First-principles data

Crystal, Symmetry, System, experimental value, Functional, Average volume per atom [Å3/atom]
HfNbCr₄, "F4̄3m, #216", -1.5% isotropic strain within the (110) plane, -, HSE, 14
Ba₂SeH₂, "P3̄m1, #164", P = 2 GPa, -, GGA-PBEsol, 25
Hf2AlC, R-3m, -, -, r2SCAN+SOC, 16
CaNiZnSi2, I-4m2, -, -, MS-B86bl, 16
Cd₃Hg₂SSe₄, "R3m, #160", -, -, LDA+U, 27
Ca₃BN₃, "P4/mmm, #123", -, volume = 14.78 Å³/atom (diffraction), MACE-MPA-0 (machine-learned potential), 15
K₂ThAu₂Te₄, "C2/m, #12", -, -, r²SCAN, 35
AlB2-type ScZn₂, -, -, -, GGA-PBEsol, 17
FeIr2Rh, I-4m2, at 2 GPa, -, HISS, 13
SnSi₂, "Imma, #74", -1.5% isotropic strain within the (001) plane, -, MACE-MPA-0 (machine-learned potential), 24
Sn2Ge2Se3Te, Pm, -, -, rVV10, 29
PdInSn, F-43m, -, -, HSE, 22